Computed values

1. LaLuO3 (space group P3m1): MACE-MPA-0 (machine-learned potential) average volume per atom 14.6 Å³ per atom
2. θ-TaN (space group P-6m2): DFT (PBE) formation energy from the elements -1.13 eV per atom; vs experimental value: TaN (phase not stated): formation enthalpy = -252.3 kJ/mol (298 K)
3. hP12-WB2: rev-vdW-DF2 N(E) within ~0.4 eV of E_F 0.274 states/eV per atom
4. Sc2GaAlO6 (space group R3): DFT (PBEsol) average volume per atom 10.4 Å³ per atom
5. ZrGe3O8 (space group P2/c), ordering with P2/c symmetry, 50% of pairs unlike: DFT (PBEsol) average volume per atom 11.5 Å³ per atom
6. chalcopyrite CuAlS2 (space group I-42d), +2% uniaxial deformation along [100]: DFT (PBE) electron effective mass m* 0.21 m₀; vs experimental value: unstrained CuAlS2 (I-42d): electron mass = 0.12 m_e (single crystal, exciton reflectivity analysis)
7. HfTi2Nb2N5 (space group R-3m): DFT (PBEsol) N(E) within ~0.2 eV of E_F 0.351 states/eV per atom
8. Al2RuFeO6 (space group R3): MACE-MPA-0 (machine-learned potential) (remark: without LO-TO splitting) highest optical phonon frequency at Γ 600 cm^-1
9. VPtNi (space group Imm2), +2% strain along [100], no Poisson relaxation: DFT (PBE) N(E) within ~0.2 eV of E_F 0.851 states/eV per atom, mean carrier speed at the Fermi energy 3.358 10⁵ m/s, total energy per atom referenced to zero strain 6.477 meV per atom, longitudinal stress in uniaxial tension (+) or compression (−) 7.092 GPa
10. Au6SnSb (space group Pmm2): DFT-LDA (remark: doubtful: it includes the strain energy of another functional's geometry) formation energy from the elements 0.02 eV per atom
11. Y2Se3 (space group R-3m), keeping the Bi2Se3 lattice: PBE+D3(BJ) (remark: without LO-TO splitting) highest optical phonon frequency at Γ 215 cm^-1
12. ScFeBC (space group P4mm): DFT (PBEsol) total magnetic moment per atom 0.37 μ_B/atom
13. h-BN (space group P6_3/mmc), (0001) in-plane biaxial strain of +1.5%: HSE06@PBE computed E_g 4.70 eV; vs experimental value: unstrained BN (hexagonal, P63/mmc): band gap = 6.4 eV (approximate)
14. trigonal BaSi2 (space group P-3m1): PET-OMat-S (machine-learned potential) average volume per atom 25.7 Å³ per atom; vs experimental value: volume = 25.20 Å³/atom (diffraction)
15. AlHf2VO8 (space group I-4): PET-OMat-S (machine-learned potential) (remark: without LO-TO splitting) highest optical phonon frequency at Γ 795 cm^-1
16. Mg2HgZnO4 (space group I4mm): DFT (PBEsol) (remark: doubtful: it includes the strain energy of another functional's geometry) formation energy from the elements -1.59 eV per atom